DFT results

At the rVV10 level, an atomically thin sheet of Nb3VTe8 in No. 166 (3 layers) (remark: not the ground state) shows a density of states N(E) averaged over approximately E_F ± 0.2 eV of 0.556 states/eV per atom, a spin polarization P close to the Fermi level of 11.31 % and a largest on-site spin moment of 1.721 μ_B.
At the r2SCAN+rVV10+SOC level, a gallium-for-boron substitution (Ga_B) in HfB12 in No. 225 (8.33% Ga) shows a density of states N(E) averaged over approximately E_F ± 0.4 eV of 0.115 states/eV per atom.
At the PBEsol level, the (100) surface of CaNi3Sb2 in C2/m (14.2 Å film) shows a surface energy γ of 1.13 J/m^2.
At the r2SCAN level, the (100) surface plane of Pd5Cu2Sb in No. 139 (10.1 Å film) shows an electron work function of 4.65 eV.
At the r2SCAN level, Tl substituting for Sn (site 3 of 3) in Sn3Ge4 in P-1 (1 in 12) shows a lattice constant a of 4.269 Å, a lattice parameter b of 7.442 Å, a c-axis lattice parameter of 12.95 Å, a mean distance between the dopant and its 4 nearest neighbours of 2.678 Å and a volumetric strain based on volume per atom of 0.331 %.
According to PBEsol+DMFT, A15 V3Pt has a largest long-lived d-shell local moment in the paramagnetic state of 0.288 μ_B, a max. instantaneous d moment of 1.899 μ_B and a quasiparticle mass enhancement of 1.319.
According to TPSS, an atomically thin sheet of WTe2 has an E_vac − E_CBM of 3.65 eV.
At the r2SCAN level, a gallium-for-aluminum substitution (Ga_Al) (site 1 of 3) in LaScAl4 in No. 51 (1 in 16) shows a lattice constant a of 5.480 Å, a lattice parameter b of 5.593 Å, a c-axis lattice parameter of 7.876 Å, a mean distance between the dopant and its 6 nearest neighbours of 2.731 Å and a volumetric strain based on volume per atom of -0.269 %.
According to HSE06, the (100) surface plane of Ca2AsH in No. 129 (8.7 Å film) has a height difference between the highest and lowest nuclei in the film of 7.573 Å and a separation of the closest pair of atoms of 2.212 Å.
According to HSE06, a silver-for-potassium substitution (Ag_K) (10-fold site) in K3PdH5 in No. 127 (1 in 12) has a calculated largest gap near E_F of 4.102 eV and a calculated energy separation between the highest filled and lowest empty states of 4.102 eV.
According to r2SCAN+rVV10, the (100) surface plane of La2NiAl4Ge2 in No. 139 (6.3 Å film) has an electron work function of 3.67 eV.
According to HSE06, Ti6PdSb in Pm-3 has a density of states N(E) averaged over approximately E_F ± 0.4 eV of 0.691 states/eV per atom, a Hill-averaged shear modulus G_H of 68.87 GPa, a Young's modulus (Voigt–Reuss–Hill average) of 177.4 GPa, an elastic constant C11 of 243.8 GPa, an elastic constant C12 of 87.25 GPa and an elastic constant C44 of 63.22 GPa.
At the HSE06 level, Ca6Al2O in No. 12 shows a density of states N(E) averaged over approximately E_F ± 0.4 eV of 0.576 states/eV per atom.
At the vdW-DF2 level, Pd substituting for Au in NaAuGe in Imm2 (1 in 8) (remark: doubtful: it includes the strain energy of another functional's geometry) shows a substitution energy E_sub of 0.12 eV.
According to HSE06, a sulfur-for-antimony substitution (S_Sb) (site 4 of 4) in Ga3Al5As4Sb4 in No. 160 (1 in 12) (remark: doubtful) has a substitution energy E_sub of -0.31 eV.
According to LDA, a sheet of InAlS2Se in Cmc21 (2 layers) has an E_vac − E_CBM of 4.87 eV.
According to PBEsol, the (100) surface plane of BaBF5 in No. 31 (7.4 Å film) has a surface energy γ of 0.37 J/m^2.
At the LDA level, Ti4CuBi2 in No. 140 shows a density of states N(E) averaged over approximately E_F ± 0.4 eV of 1.279 states/eV per atom.
According to PET-OMAD-S (machine-learned potential), ordered Ta0.5Nb0.5C in No. 160 has an elastic constant C44 of 181.7 GPa, a Poisson's ratio ν_H in the Hill approximation of 0.241, a polycrystalline longitudinal sound velocity of 6.971 km s⁻¹, a transverse sound velocity v_t of the polycrystalline aggregate of 4.074 km s⁻¹ and a θ_D^el of 601.6 K.
At the vdW-DF-cx level, ScRu2Ge2 in I4/mmm shows an E_form of -0.47 eV atom⁻¹.
Measurements on Ta2O5 (Pmmm) find a volume of 12.73 Å³/atom (diffraction). At the CHGNet 0.3.0 (machine-learned potential) level, B-Ta2O5 shows a volume per atom of 12.5 Å3/atom.
According to PET-OMAD-S (machine-learned potential), TiTaSn in No. 139 has a frequency of the lowest Γ-point optical mode (negative values denote imaginary frequencies) of 84.28 cm^-1.
According to r2SCAN+D3(BJ), Zr substituting for Ta in 2H-TaS2 in P63/mmc (1 in 8) has a substitution energy E_sub of -0.83 eV.
At the r2SCAN level, a neutral silicon vacancy (V_Si) (site 4 of 4) in Co5Ni3Si4 in No. 6 (24-atom cell) shows a mean radial shift ⟨Δr⟩ of the defect's first neighbours (negative if inward) of -0.046 Å and a largest atomic shift in the host crystal of 0.210 Å.
According to PET-OMAD-S (machine-learned potential), a neutral Ga-on-Ir antisite (9-fold site) in Y4Ir4Ga in C2/m (27-atom cell, from the pure elements) has a ΔE_f of 0.06 eV.
At the r2SCAN+D3(BJ)-ATM level, the (010) surface plane of ScPdAu4 in No. 12 (4.3 Å film) shows a density of states N(E) averaged over approximately E_F ± 0.2 eV of 0.620 states/eV per atom.
According to HSE06, a nickel-for-copper substitution (Ni_Cu) in SrCuGa2Al in No. 119 (1 in 5) (remark: doubtful: it includes the strain energy of another functional's geometry) has a substitution energy E_sub of -0.02 eV.
At the r2SCAN level, a neutral S vacancy (site 2 of 5) in Ti2Pt3S5Se5 in P3m1 (45-atom cell) shows a density of states N(E) averaged over approximately E_F ± 0.4 eV of 0.289 states/eV per atom.
According to BEEF-vdW, Ti6Rh7Al16 in No. 225 has a density of states N(E) averaged over approximately E_F ± 0.4 eV of 0.581 states/eV per atom.
According to r2SCAN+D3(BJ)-ATM, S substituting for At (site 3 of 3) in TaAt4 in C2/m (1 in 24) has a substitution energy E_sub of 0.11 eV.
At the r2SCAN level, a chromium-for-aluminum substitution (Cr_Al) in B1 AlN (1 in 27) shows a lattice constant a of 4.043 Å, a mean distance between the dopant and its 6 nearest neighbours of 2.053 Å and a volumetric strain based on volume per atom of 0.406 %.
At the PBEsol level, a vanadium-for-niobium substitution (7-fold site) in Nb3B4 in No. 12 (1 in 15) shows a density of states N(E) averaged over approximately E_F ± 0.4 eV of 0.308 states/eV per atom.